DFT results

1. ZrTiN$_{2}$ in No. 166, fixed ZrMoN$_{2}$ cell: SCAN calculated VBM–CBM gap 0.00 eV
2. HfO2 in P42/nmc: HSE06@PBE calculated VBM–CBM gap 6.33 eV; vs observed: HfO2 (monoclinic, P21/c): band gap 5.7 eV
3. silver vanadium trioxide (AgVO$_{3}$) in No. 227: r2SCAN calculated VBM–CBM gap 0.93 eV
4. Hf$_{3}$S$_{4}$Se$_{2}$ in No. 156: HSE06@PBE calculated VBM–CBM gap 1.34 eV
5. hafnium(IV) silicate (HfSiO$_{4}$) in No. 65, (100) in-plane biaxial strain of +2.4%, no out-of-plane cell relaxation: HSE06@PBE calculated VBM–CBM gap 3.69 eV; vs observed: unstrained HfSiO4 (amorphous): band gap 6.0 eV
6. HfSSe in No. 164: HSE06@PBE calculated VBM–CBM gap 0.92 eV
7. KO$_{3}$Cl phase II in No. 160, fixed KO$_{3}$Br cell: HSE06@PBE calculated VBM–CBM gap 6.84 eV; vs observed: unstrained KO3Cl (P21/m): band gap 8.0 eV (reflection and photoemission yield spectra)
8. aluminium nitride (AlN) in No. 216: GW (G₀W₀@LDA) calculated VBM–CBM gap 4.84 eV; vs observed: band gap 5.34 eV (zincblende)
9. Ga$_{3}$PAs$_{2}$ in No. 156, (0001) in-plane biaxial strain of +1.5%, no out-of-plane cell relaxation: PBE0@PBE calculated VBM–CBM gap 1.66 eV
10. PbSiC$_{2}$ in No. 156, ordered, space group P3m1, 38% unlike pairs: PBE calculated VBM–CBM gap 0.27 eV
11. LiAgO in No. 139: PBEsol calculated VBM–CBM gap 1.10 eV
12. In$_{6}$P$_{5}$As in No. 21, (001) in-plane biaxial strain of -1.6%: HSE06@PBE calculated VBM–CBM gap 0.90 eV